Ba₃SrMg₂Si₄O₁₄ (Cm) by PBEsol -> average volume per atom 15 Å3/atom
BaAgIn₆ (P4/mmm) by WC -> average volume per atom 27 Å3/atom
B₄Al₃Sb₄As₃ (Imm2) by r²SCAN -> average volume per atom 20 Å3/atom
HfPdAgAl (F4̄3m) by HSE06 -> average volume per atom 17 Å3/atom
CoNi₃ (P6̄m2), +1% biaxial strain in the (0001) plane by LDA -> average volume per atom 10 Å3/atom
SnSTe (Pm), Pm order with 63% unlike pairs by r²SCAN+rVV10 -> average volume per atom 28 Å3/atom
Fe₂Pd (P3̄m1) by HSE06 -> average volume per atom 14 Å3/atom
delafossite YCuO2 (R-3m), +3% biaxial strain in the (0001) plane by r²SCAN -> average volume per atom 16 Å3/atom
Hf₄RuAg₃ (P4/mmm) by PBEsol -> average volume per atom 18 Å3/atom
RhIn3 (P42/mnm), at 8 GPa by PBEsol -> average volume per atom 20 Å3/atom
Be4Mg2SeTe5 (Cm), at 3 GPa by r²SCAN -> average volume per atom 24 Å3/atom
bcc SF6 (Im-3m) by rev-vdW-DF2 (remark: doubtful: two programs disagree under rev-vdW-DF2) -> average volume per atom 14 Å3/atom; vs lab value: SF6 (C2/m): volume = 12.64 Å³/atom (diffraction)
In2Te5 (C2/m) by r²SCAN (remark: doubtful: it relaxed to a cell whose proportions differ from the given one's by over 8%) -> average volume per atom 34 Å3/atom; vs lab value: In2Te5 (C2/c): volume = 35.19 Å³/atom (diffraction)
S2As2O9 (P21/c), at 2 GPa by r²SCAN+D3(BJ)+SOC -> average volume per atom 13 Å3/atom; vs lab value: S2As2O9 (P21/c) at ambient pressure: volume = 14.13 Å³/atom (diffraction)
NpSi₂ (C2/c) by PBEsol -> average volume per atom 18 Å3/atom
AuAl₃In₂Se₈ (P4̄) by PBEsol -> average volume per atom 25 Å3/atom
MnFe₂Ga₃ (Cmmm) by PBEsol -> average volume per atom 13 Å3/atom
Ti2Ag (I4/mmm) by r²SCAN -> average volume per atom 17 Å3/atom
WMn₄Al (F4̄3m) by vdW-DF-cx -> average volume per atom 12 Å3/atom
Cu3W13 (Amm2) by PBEsol -> average volume per atom 15 Å3/atom
MgB2Se4 (I4/m) by SevenNet-l3i5 (machine-learned potential) -> average volume per atom 21 Å3/atom
Ta₄Mo (R3̄m) by PET-OMat-S (machine-learned potential) -> average volume per atom 18 Å3/atom
U₂BiN₂ (I4/mmm), +0.8% biaxial strain in the (001) plane by PBEsol -> average volume per atom 18 Å3/atom; vs lab value: unstrained U2BiN2 (I4/mmm): volume = 19.37 Å³/atom (diffraction)
tetragonal Nb₄N₃ by MS-B86bl -> average volume per atom 12 Å3/atom